ReWS2Se2 (space group P-6m2) by PBE+D3(BJ) -> formation energy -0.51 eV per atom
In2CTe (space group R3m), +0.75% uniaxial strain along [0001] by SevenNet-l3i5 (machine-learned potential) -> energy relative to the unstrained cell 0.286 meV/atom, uniaxial stress, positive in tension 0.479 GPa
monoclinic Sc<sub>3</sub>GaAl<sub>2</sub>N<sub>6</sub> (space group Cm, #8) by MACE-MPA-0 (machine-learned potential) -> lowest optical phonon at the zone centre (negative if imaginary) 88.19 cm⁻¹
α-cristobalite GeO<sub>2</sub>, (110) biaxial strain, ε = -1.6% by MACE-MPA-0 (machine-learned potential) -> volume 15.7 Å³ per atom; vs expt.: unstrained GeO2 (P42/mnm): volume = 9.23 Å³/atom (diffraction)
Fe2Sn (space group Cmmm) by BLYP -> magnetic moment 0.00 μB per atom
Ca4Al6O12S (space group I-43m) by DFT-PBE -> electron effective mass 0.44 electron masses
monoclinic Si<sub>2</sub>CO<sub>6</sub> (space group C2, #5), 2.5 GPa by MACE-MPA-0 (machine-learned potential) -> volume 10.4 Å³ per atom
Ga2Al5As5Sb2 (space group R3m) by PET-OMAD-S (machine-learned potential) -> volume 24.4 Å³ per atom
tetragonal Ba<sub>4</sub>BiSb (space group I4mm, #107), (001) biaxial strain, ε = -3% by AM05 -> energy relative to the unstrained cell 12.39 meV/atom, mean in-plane stress, positive in tension -1.583 GPa
rhombohedral TiSiC<sub>2</sub> (space group R3m, #160), cell parameters taken from NbSiC<sub>2</sub> by DFT-PBE -> calculated band gap 1.17 eV
antifluorite Li<sub>2</sub>Se (space group Fm-3m, #225) by DFT-PBE -> calculated smallest direct gap 3.359 eV
Pb2ZrNbO6 (space group P4/mmm), +2.4% uniaxial strain along [100] by DFT-PBE -> density of states within about 0.2 eV of the Fermi level 0.383 states/eV per atom